{"compound": "Hf(OH)N", "space_group": "Pnma", "method": "r²SCAN+D4", "volume [Å³/atom]": 10}
{"compound": "tetragonal lutetium pyrogermanate", "method": "r2SCAN meta-GGA", "density [g/cm³]": 7.29, "cohesive energy [eV/atom]": 6.12}
{"compound": "NaV2O4", "space_group": "Pmc2_1", "method": "r²SCAN+U", "largest atomic moment [μB]": 1.45, "magnetisation [T]": 0.49, "lead of parallel spins over the best other order [meV per magnetic atom]": 9}
{"compound": "Ni2Os(CN)6", "space_group": "P-31m", "method": "DFT (PBEsol)", "largest atomic moment [μB]": 1.40, "magnetisation [T]": 0.00, "lead of parallel spins over the best other order [meV per magnetic atom]": -35}
{"compound": "Si2B2O7", "space_group": "C2", "method": "r2SCAN meta-GGA", "computed least direct gap [eV]": 6.74}
{"compound": "cesium iodate", "space_group": "R3m", "method": "HSE06 hybrid DFT", "computed band gap [eV]": 4.3, "experimental value": "band gap 4.2 eV (powder)"}
{"compound": "MgWTcO6", "space_group": "P-421m", "method": "r²SCAN+U", "largest atomic moment [μB]": 1.58, "magnetisation [T]": 0.00, "lead of parallel spins over the best other order [meV per magnetic atom]": -119}
{"compound": "LiBiO3", "space_group": "Pnna", "method": "HSE06 hybrid DFT", "computed band gap [eV]": 2.3, "experimental value": "LiBiO3 (Pccn): optical gap 1.7 eV (diffuse reflectance)"}
{"compound": "FeAlO3", "space_group": "R3c", "method": "r2SCAN meta-GGA", "magnetic moment [μB/atom]": 0.0, "experimental value": "FeAlO3 (orthorhombic, Pna21): saturation moment per atom 0.08 μB (powder, approximate, spontaneous magnetization per Fe)"}
{"compound": "YHSe", "space_group": "P-6m2", "method": "r²SCAN+rVV10", "density [g/cm³]": 5.67, "energy above competing phases [meV/atom]": -109, "cohesive energy [eV/atom]": 4.82}
{"compound": "CrAsTe3", "space_group": "R-3m", "method": "r²SCAN+rVV10", "remark": "the magnetic order is undecided", "magnetic moment [μB/atom]": 0.0}
{"compound": "Hf3Ni2Ru3B2", "space_group": "P2/m", "method": "r2SCAN meta-GGA", "density [g/cm³]": 12.24, "cohesive energy [eV/atom]": 6.67, "states at Fermi level [per eV per atom]": 0.36}
{"compound": "EuReMnB6", "space_group": "Imm2", "method": "DFT (PBE)", "largest atomic moment [μB]": 6.45, "magnetisation [T]": 0.67, "size of the spin polarisation at Fermi level [%]": 41, "lead of parallel spins over the best other order [meV per magnetic atom]": -35}
{"compound": "Cs2PtSn", "space_group": "Cmcm", "system": "no spin", "method": "r2SCAN meta-GGA", "formation energy [eV/atom]": -0.3}
{"compound": "ZrTaTc2", "space_group": "Fm-3m", "method": "r2SCAN meta-GGA", "formation energy [eV/atom]": -0.5}
{"compound": "Cs2WO4", "space_group": "Fd-3m", "method": "r²SCAN+rVV10", "density [g/cm³]": 5.52, "energy above competing phases [meV/atom]": 77, "cohesive energy [eV/atom]": 5.38}